| formula | space group | system | experiment | functional | remark | result |
|---|---|---|---|---|---|---|
| alpha-Fe | - | - | C12 134.7 GPa (α, single crystal), C44 112 GPa (bcc, single crystal, 298 K), ordered moment 2.2 μB (for Fe, neutron scattering), Poisson's ratio 0.291 (bcc), longitudinal speed of sound 5957 m/s (293 K), transverse speed of sound 3.25 km/s | PBE | - | elastic modulus C12 151.4 GPa; elastic modulus C44 110.6 GPa; maximum local spin moment 2.217 μ_B; ν_VRH 0.302; polycrystalline P-wave velocity 6.191 km/s; vt (polycrystal) 3.296 km/s |
| FeAg | P4/mmm | - | - | PBE | - | elastic modulus C12 58.18 GPa; elastic modulus C13 99.53 GPa; elastic modulus C33 156.3 GPa; elastic modulus C44 64.42 GPa; maximum local spin moment 2.863 μ_B |
| rock-salt CrN | Fm-3m | - | ordered moment 2.4 μB (for Cr, in the orthorhombic phase below the Néel point, by neutron diffraction); CrN (Fm-3m): Poisson's ratio 0.22 (film) | PBE | not the ground state | elastic modulus C12 116.0 GPa; elastic modulus C44 90.62 GPa; maximum local spin moment 2.447 μ_B; ν_VRH 0.280; polycrystalline P-wave velocity 7.446 km/s; vt (polycrystal) 4.119 km/s |
| Co | Fm-3m, #225 | - | C12 160 GPa (298 K), C44 92 GPa (298 K); Co (cubic close-packed (fcc), nanocrystalline, Fm-3m): ordered moment 1.8 μB (film, 21.6 nm, for Co, 300 K, SQUID magnetometry) | optB86b-vdW | - | elastic modulus C12 190.2 GPa; elastic modulus C44 157.7 GPa; maximum local spin moment 1.588 μ_B |
| Ni | Fm-3m | - | C12 154.9 GPa (single crystal, 300 K), C44 118.5 GPa (single crystal, 298 K, demagnetised), ordered moment 0.62 μB (for Ni, neutron scattering), Poisson's ratio 0.32 (fcc, polycrystal), longitudinal speed of sound 6.04 km/s (polycrystal, 295 K), transverse speed of sound 3 km/s (approximate) | r2SCAN | - | elastic modulus C12 174.2 GPa; elastic modulus C44 146.0 GPa; maximum local spin moment 0.747 μ_B; ν_VRH 0.289; polycrystalline P-wave velocity 6.261 km/s; vt (polycrystal) 3.408 km/s |
| Cu | - | - | C12 122.1 GPa (single crystal, 298 K) | PBEsol | doubtful | elastic modulus C12 144.6 GPa |
| Heusler Co2MnSi | Fm-3m | - | ordered moment 3.6 μB (L21, for Mn) | r2SCAN | - | elastic modulus C12 177.6 GPa; elastic modulus C44 167.3 GPa; maximum local spin moment 3.077 μ_B; ν_VRH 0.268; polycrystalline P-wave velocity 7.314 km/s; vt (polycrystal) 4.116 km/s |
| L12 Ni3Fe | - | - | C12 148 GPa (298 K), C44 124 GPa (298 K), ordered moment 2.75 μB (for Fe, neutron diffraction) | AM05 | - | elastic modulus C12 176.4 GPa; elastic modulus C44 150.0 GPa; maximum local spin moment 2.816 μ_B |
| VMn2Tl | Fm-3m, #225 | on the lattice of VMn2Al | - | r2SCAN | doubtful | elastic modulus C12 171.9 GPa; elastic modulus C44 97.53 GPa; maximum local spin moment 3.320 μ_B; ν_VRH 0.378; polycrystalline P-wave velocity 4.753 km/s; vt (polycrystal) 2.103 km/s |
| L12 Fe3Ge | - | - | ordered moment 2.2 μB (for Fe, magnetization and Mossbauer spectroscopy) | r2SCAN | - | elastic modulus C12 134.8 GPa; elastic modulus C44 110.2 GPa; maximum local spin moment 2.711 μ_B; ν_VRH 0.303; polycrystalline P-wave velocity 5.648 km/s; vt (polycrystal) 3.001 km/s |
| full-Heusler MnRh2Sn | - | - | - | PBE | - | elastic modulus C12 167.7 GPa; elastic modulus C44 96.37 GPa; maximum local spin moment 3.808 μ_B; ν_VRH 0.399 |
| MnRh2Lu | Fm-3m | on the lattice of MnRh2Ti | - | PBEsol | - | elastic modulus C12 219.3 GPa; elastic modulus C44 104.8 GPa; maximum local spin moment 3.432 μ_B; ν_VRH 0.354; polycrystalline P-wave velocity 5.348 km/s; vt (polycrystal) 2.543 km/s |
| L10 NiFe | P4/mmm | - | Fe0.5Ni0.5 (alloy, Fm-3m): ordered moment 2.6 μB (for Fe, neutron diffraction and magnetometry) | PBEsol | - | elastic modulus C12 45.36 GPa; elastic modulus C13 163.4 GPa; elastic modulus C33 336.5 GPa; elastic modulus C44 142.9 GPa; maximum local spin moment 2.535 μ_B; ν_VRH 0.288 |
| L12 MnPt3 | - | - | ordered moment 3.72 μB (for Mn, Mn site, incompletely ordered alloy, polarized neutron diffraction) | r2SCAN | - | elastic modulus C12 182.8 GPa; elastic modulus C44 120.2 GPa; maximum local spin moment 4.043 μ_B; ν_VRH 0.315; polycrystalline P-wave velocity 4.486 km/s; vt (polycrystal) 2.329 km/s |
| TaCo3 | Pm-3m | on the lattice of TaRu3 | - | PBE | - | elastic modulus C12 64.22 GPa; elastic modulus C44 80.01 GPa; maximum local spin moment 0.840 μ_B; ν_VRH 0.239; polycrystalline P-wave velocity 3.885 km/s; vt (polycrystal) 2.274 km/s |
| TiPtAl2 | Fm-3m, #225 | on the lattice of TiNiAl2 | - | r2SCAN | - | elastic modulus C12 163.8 GPa; elastic modulus C44 121.3 GPa; maximum local spin moment 1.426 μ_B; ν_VRH 0.304; polycrystalline P-wave velocity 6.094 km/s; vt (polycrystal) 3.235 km/s |
| B2 CoFe | Pm-3m | - | ordered moment 3.05 μB (ordered CsCl type, for Fe, approximate) | r2SCAN+rVV10 | - | elastic modulus C12 149.5 GPa; elastic modulus C44 149.0 GPa; maximum local spin moment 3.025 μ_B; ν_VRH 0.260; polycrystalline P-wave velocity 6.514 km/s; vt (polycrystal) 3.711 km/s |
| Heusler Co2VSi | - | - | - | PBE | - | elastic modulus C12 185.1 GPa; elastic modulus C44 134.0 GPa; maximum local spin moment 1.084 μ_B; ν_VRH 0.316; polycrystalline P-wave velocity 6.929 km/s; vt (polycrystal) 3.593 km/s |
| MnCuSb | F-43m | on the lattice of MnPtSb | unstrained MnCuSb (F-43m): ordered moment 3.8 μB (single crystal, for Mn, single-crystal neutron diffraction at low temperature) | r2SCAN | - | elastic modulus C12 46.30 GPa; elastic modulus C44 41.99 GPa; maximum local spin moment 4.338 μ_B; ν_VRH 0.274; polycrystalline P-wave velocity 3.958 km/s; vt (polycrystal) 2.208 km/s |
| PrP | Fm-3m | - | - | PBE | - | elastic modulus C12 13.03 GPa; elastic modulus C44 31.21 GPa; maximum local spin moment 1.855 μ_B |
| VO2 | Fm-3m, #225 | - | - | LDA | - | elastic modulus C12 139.4 GPa; elastic modulus C44 69.85 GPa; maximum local spin moment 1.056 μ_B; ν_VRH 0.327; polycrystalline P-wave velocity 9.225 km/s; vt (polycrystal) 4.682 km/s |
| FeNbS4 | P-6m2 | - | - | rVV10 | - | elastic modulus C12 47.50 GPa; elastic modulus C13 17.71 GPa; elastic modulus C33 56.69 GPa; elastic modulus C44 4.57 GPa |
| SnCoPF | P4/mmm, #123 | - | - | PBEsol | - | elastic modulus C12 64.47 GPa; elastic modulus C13 39.36 GPa; elastic modulus C33 324.4 GPa; elastic modulus C44 10.20 GPa; maximum local spin moment 1.955 μ_B; ν_VRH 0.344 |
| ZnMn | Pm-3m | - | Mn0.50Zn0.50 (alloy, β1, CsCl type, Pm-3m): ordered moment 3.4 μB (for Mn, canted, total Mn moment, neutron diffraction) | PBEsol | - | elastic modulus C12 129.8 GPa; elastic modulus C44 122.3 GPa; maximum local spin moment 2.787 μ_B; direction-averaged Drude plasma frequency 4.053 eV; directionally averaged resistivity–mean free path product 14.46 10⁻¹⁶ Ω m²; ν_VRH 0.346 |
| Mn | Im-3m, #229 | - | Mn (A12, I-43m): Poisson's ratio 0.236; Mn (γ): ordered moment 2.4 μB (for Mn, antiferromagnetic) | PBE | not the ground state | elastic modulus C12 241.7 GPa; elastic modulus C44 144.3 GPa; maximum local spin moment 0.865 μ_B; ν_VRH 0.401 |
| L12 PtNi3 | Pm-3m | - | - | PBE | - | elastic modulus C12 165.0 GPa; elastic modulus C44 121.7 GPa; maximum local spin moment 0.719 μ_B; ν_VRH 0.306; polycrystalline P-wave velocity 5.075 km/s; vt (polycrystal) 2.682 km/s |
| ZrCrN2 | P4/mmm, #123 | - | - | PBE | - | elastic modulus C12 132.9 GPa; elastic modulus C13 100.3 GPa; elastic modulus C33 498.4 GPa; elastic modulus C44 116.5 GPa; maximum local spin moment 2.775 μ_B; ν_VRH 0.233 |
| beta-Ti | - | - | - | r2SCAN | - | elastic modulus C12 82.42 GPa; elastic modulus C44 5.56 GPa; maximum local spin moment 1.057 μ_B |
| Ni3Ga | Pm-3m, #221 | on the lattice of Ni3Si | unstrained Ni3Ga (Pm-3m): C12 123.2 GPa (rectangular parallelepiped resonance), C44 107.5 GPa (rectangular parallelepiped resonance) | PBE | - | elastic modulus C12 212.1 GPa; elastic modulus C44 144.6 GPa; maximum local spin moment 0.259 μ_B; ν_VRH 0.330; polycrystalline P-wave velocity 6.254 km/s; vt (polycrystal) 3.152 km/s |
| CoPtAl2 | Fm-3m, #225 | - | - | PBE | - | elastic modulus C12 141.6 GPa; elastic modulus C44 103.6 GPa; maximum local spin moment 1.020 μ_B; ν_VRH 0.307; polycrystalline P-wave velocity 5.383 km/s; vt (polycrystal) 2.839 km/s |
| OsMnCoSi | F-43m, #216 | - | - | PBEsol | - | elastic modulus C12 226.0 GPa; elastic modulus C44 142.8 GPa; maximum local spin moment 2.749 μ_B; ν_VRH 0.326; polycrystalline P-wave velocity 5.985 km/s; vt (polycrystal) 3.038 km/s |
| L12 Pd3Fe | - | - | C44 90 GPa (L12 ordered (Cu3Au type), 80 K), ordered moment 2.86 μB (for Fe, ordered alloy, neutron diffraction) | PBE | - | elastic modulus C12 141.0 GPa; elastic modulus C44 91.38 GPa; maximum local spin moment 3.293 μ_B; ν_VRH 0.326; polycrystalline P-wave velocity 4.927 km/s; vt (polycrystal) 2.505 km/s |